Calculated properties

With DFT-LDA, we obtain for SbBN₂ (P-6m2, #187) (remark: doubtful: it includes the strain energy of another functional's geometry) a heat of formation of 0.86 eV per atom.
Calculations on Co₂S₃O₈ (C2/c, #15) with PBE+U yield a heat of formation of -1.50 eV per atom.
Calculations on MgBi₂O₅ (Cmcm, #63) (external pressure of 9 GPa) with DFT (PBEsol) yield an average DOS within approximately ±0.4 eV of the Fermi level of 0.272 states/eV per atom.
With r²SCAN+D4, we obtain for Bi₂O₃ (Fd-3m, #227) an atomic volume of 17.4 Å3/atom. Experiment gives Bi2O3 (P-421c) a volume of 16.91 Å³/atom (diffraction).